Nd3InC (Pm-3m): calculated and measured properties

Volume: calculated: r²SCAN 27.04 Å³/atom; r2SCAN+rVV10 26.7 Å³/atom | experiment: 26.01 Å³/atom (diffraction)